formula & symmetry & case & theory & remark & result & lab value \\
\hline
AgLiCl2 & R-3m & -0.5% uniaxial strain along [0001] & MACE-MPA-0+D3(BJ) (machine-learned potential) & - & energy relative to the unstrained cell 0.059 meV/atom; uniaxial stress, positive in tension -0.196 GPa & - \\
ordered Al₀.₅Ga₀.₅ & Pnma, orthorhombic & - & GGA-PBEsol & - & theoretical band gap 0.0 eV & - \\
BiSb₃Te₆ & - & two-dimensional crystal, +2% biaxial strain in its plane & GGA-PBEsol & - & theoretical smallest direct gap 0.880 eV & - \\
Sc2NiFeO6 & R3 & - & PET-OMat-S (machine-learned potential) & without LO-TO splitting & highest zone-center phonon frequency 587 cm⁻¹ & - \\
cubic LaAlO3 & Pm-3m & - & WC & doubtful & hole mass (harmonic mean over directions) 0.900 m_e & - \\
Nb₂Ti₆Si₇Ge & Pmmm, orthorhombic & - & GGA-PBEsol & - & volume 15 Å³ per atom & - \\
wurtzite GaP & P63mc & +0.8% uniaxial strain along [11-20] & r2SCAN+D4 & - & volume 20 Å³ per atom & unstrained GaP (F-43m): volume 20.24 Å³/atom (diffraction) \\
GaAlNP & Cm & +0.8% biaxial strain in the (001) plane & MACE-MPA-0 (machine-learned potential) & - & volume 15 Å³ per atom & - \\